Computed values

Q: What does MEAM (force field) give for zinc blende carborundum?
A: The volume is 10.4 Å³/atom.
In experiments on it, the volume is 10.35 Å³/atom (diffraction).

Task: estimate the PET-OMat-S (machine-learned potential) result for orthorhombic FeRhNi₄ (No. 38) (+2% biaxial strain in the (001) plane).
Answer: volume 11.9 Å³/atom

Q: What does rVV10 give for monoclinic Hf₂TaTe₆ (No. 12)?
A: The volume is 30.8 Å³/atom.

Q: What does DFT (PBEsol) give for tetragonal HfTa₄W₅ (No. 123)?
A: The volume is 16.8 Å³/atom.

Q: What does SevenNet-l3i5 (machine-learned potential) give for B2 lead(II) selenide (at 2 GPa)?
A: The volume is 26.0 Å³/atom.
In the lab, PbSe (Fm-3m) at ambient pressure shows a volume of 28.45 Å³/atom (120 K, diffraction).

Task: estimate the MACE-MPA-0 (machine-learned potential) result for orthorhombic Cu₁₂Ga₃Ge (No. 42) (+0.5% biaxial strain in the (100) plane).
Answer: volume 12.8 Å³/atom

Q: What does HSE06 hybrid DFT give for monoclinic NaHgTe (No. 12) (remark: doubtful: it relaxed to a cell whose proportions differ from the given one's by over 8%)?
A: The volume is 35.6 Å³/atom.

Task: estimate the GFN1-xTB (tight binding) result for hexagonal TiC (titanium monocarbide) (No. 194).
Answer: volume 10.4 Å³/atom
Measurements on TiC (Fm-3m) find a volume of 10.13 Å³/atom (diffraction).

Task: estimate the r2SCAN meta-GGA result for monoclinic CuAlS₂ (copper aluminum sulfide) (No. 8).
Answer: volume 18.5 Å³/atom
In experiments on CuAlS2 (I-42d), the volume is 18.38 Å³/atom (diffraction).

Q: What does DFT (PBEsol) give for hexagonal ReCoGe (No. 189)?
A: The volume is 12.7 Å³/atom.

Task: estimate the HSE06 hybrid DFT result for tetragonal Na₂MgGeS₄ (No. 121).
Answer: volume 20.8 Å³/atom

Q: What does r2SCAN meta-GGA give for trigonal HgSe (mercuric selenide) (No. 154) (+1.6% uniaxial strain along [1-100])?
A: The volume is 28.1 Å³/atom.
Measurements on unstrained HgSe (F-43m) find a volume of 28.07 Å³/atom (diffraction).

Q: What does r2SCAN meta-GGA give for yttrium monoaluminate perovskite (+1% biaxial strain in the (001) plane)?
A: The volume is 10.3 Å³/atom.
In experiments on unstrained YAlO3 (P63/mmc), the volume is 12.34 Å³/atom (diffraction).

Task: estimate the BEEF-vdW result for trigonal AuCuIn₂Sb₄ (No. 156).
Answer: volume 26.8 Å³/atom

Q: What does HSE06+D3 give for trigonal In₃Se₂S (No. 156) (at 1.5 GPa)?
A: The volume is 27.3 Å³/atom.

Task: estimate the DFT-LDA result for tetragonal PtNi₄ (No. 139) (no spin).
Answer: volume 11.0 Å³/atom

Q: What does r2SCAN meta-GGA give for SrRhPdO6 (P312)?
A: The volume is 13.9 Å³/atom.

Q: What does HSE06 hybrid DFT give for cubic Sr₂HfPtO₆ (No. 225) (at 10 GPa)?
A: The volume is 12.3 Å³/atom.

Q: What does r2SCAN meta-GGA give for tetragonal TiW₈ (No. 139)?
A: The volume is 15.9 Å³/atom.

Q: What does SevenNet-l3i5 (machine-learned potential) give for orthorhombic NiAl₂Cu₃ (No. 47)?
A: The volume is 12.3 Å³/atom.

Q: What does HSE06 hybrid DFT give for tetragonal Mg₃ZnN₂O (No. 123)?
A: The volume is 11.1 Å³/atom.

Task: estimate the DFT (PBEsol) result for trigonal Yb₂H₃Br (No. 164).
Answer: volume 13.4 Å³/atom

Q: What does DFT (PBEsol) give for tetragonal ZrCo₂Ge₃ (No. 139)?
A: The volume is 14.9 Å³/atom.

Task: estimate the revTPSS result for 4H hexagonal elemental silver (-2% uniaxial strain along [0001]).
Answer: volume 16.5 Å³/atom
As measured, unstrained Ag (P63/mmc) has a volume of 18.04 Å³/atom (diffraction).

Q: What does DFT (PBEsol) give for trigonal B₆PBi₃Sb₂ (No. 156) (+1.6% uniaxial strain along [1-100])?
A: The volume is 18.2 Å³/atom.

Task: estimate the PET-MAD-S 1.6 (machine-learned potential) result for Ca2Au2Cd3 (C2/m).
Answer: volume 23.3 Å³/atom

Q: What does SevenNet-l3i5 (machine-learned potential) give for orthorhombic AuTaS₃ (No. 63)?
A: The volume is 19.3 Å³/atom.

Q: What does vdW-DF3-opt1 give for triclinic C₅₂H₃₂N₆ (No. 2) (at 1 GPa)?
A: The volume is 9.3 Å³/atom.
Experiment gives C52H32N6 (P-1) at ambient pressure a volume of 10.63 Å³/atom (295 K, diffraction).

Q: What does HSE06 hybrid DFT give for tetragonal PtIn₃ (No. 139)?
A: The volume is 21.0 Å³/atom.

Q: What does DFT (PBEsol) give for orthorhombic BaCoO₂ (No. 67) (+1.5% biaxial strain in the (010) plane)?
A: The volume is 14.4 Å³/atom.
Experimentally, unstrained BaCoO2 (P3121) has a volume of 16.62 Å³/atom (diffraction).

Q: What does BEEF-vdW give for tetragonal LaPtAs (No. 109)?
A: The volume is 23.3 Å³/atom.

Q: What does CHGNet 0.3.0+D3(BJ) (machine-learned potential) give for B8 barium monoxide (-1.6% biaxial strain in the (11-20) plane)?
A: The volume is 20.8 Å³/atom.